Task: estimate the PBE result for As1 Ti1 [P6₃/mmc].
Answer: a-axis length 3.653 Å and c lattice constant 12.09 Å
Measurements on As1 Ti1 (P63/mmc) find a = 3.642, c = 12.092 Å (powder XRD).

Q: What does r2SCAN+D3(BJ) give for a neutral missing tungsten atom (v_W) in S3 Ta1 Te1 W1 [P3m1] (24-atom cell, μi = μi(pure element))?
A: The formation energy E_f is 3.25 eV.

Q: What does PBE give for the (001) face of O3 Sn1 Zn1 [C2/m] (d_slab = 18.0 Å)?
A: The mean nearest-neighbour (NN) spacing is 1.979 Å, the slab thickness between the outermost nuclei is 16.71 Å and the closest atom–atom distance is 1.894 Å.

Task: estimate the PET-OMat-S (machine-learned potential) result for Pd1 Pt3 S4 [Fmmm].
Answer: shear sound speed (polycrystalline) 1.850 km/s and θD from the mean sound velocity 232.3 K

Task: estimate the PBE+D3(BJ) result for the (010) face of Ag1 Bi2 Br1 S3 [P2₁/m] (d_slab = 8.0 Å).
Answer: EA 4.38 eV

Q: What does PBEsol give for the (110) surface of Rb2ClI [P4/mmm] (11.7 Å film)?
A: The IP is 5.20 eV.

Q: What does PET-OMat-S (machine-learned potential) give for tungsten substituting for niobium (W_Nb) in Cr3Si-type Nb₃Al (substitution level 1/24)?
A: The energy of substitution is 0.18 eV.

Task: estimate the RPBE result for a slab model of the (101̄0) surface of Cu1 Sn1 (~7 Å thick).
Answer: E_vac − EF 4.05 eV